DFT results

| Compound | Symmetry | measured | Theory | Formation enthalpy [eV atom⁻¹] |
|---|---|---|---|---|
| Ruddlesden-Popper Ba₂SnO₄ | I4/mmm | - | r2SCAN+rVV10 | -2.70 |
| CaV2O4 | P2/c | - | r2SCAN+U | -2.79 |
| Li₄CdGa₂ intermetallic | R3̄m | - | r2SCAN | -0.29 |
| lead bismuth selenide Pb₁₂Bi₂Se₁₅ | I4/m | - | r2SCAN+rVV10 | -0.61 |
| NaLiCa₄Sb₂O₂ | P2/m | - | r2SCAN+rVV10 | -1.90 |
| Be2VN3 | P1 | - | r2SCAN | -1.08 |
| CdIn₂Sn intermetallic | P4/mmm | - | r2SCAN | 0.09 |
| MnP-type RhGe | - | formation enthalpy = -110 kJ/mol (by direct synthesis calorimetry) | r2SCAN | -0.56 |
| Cu₉Be₄AuSi₄B₂S₂₀ | P1 | - | r2SCAN | -0.63 |
| lithium lead lutetium telluride Li₃Pb₂Lu₃Te₈ | P2/m | - | r2SCAN+rVV10 | -1.18 |
| UV(BO₃)₂ | R3̄ | - | r2SCAN+U | -2.90 |
| Cu5Ga3Al2Se9S | C2 | - | r2SCAN | -0.66 |
| Re₃Ni intermetallic | P6₃/mmc | - | r2SCAN | -0.12 |
| Ba₄La₂Zn intermetallic | I4/mmm | - | r2SCAN | -0.04 |
| potassium osmium oxide K₂OsO₄ | Pbam | - | r2SCAN+rVV10 | -1.55 |
| hafnium platinum indium antimonide Hf₂Pt₂InSb | I4̄2d | - | r2SCAN | -1.04 |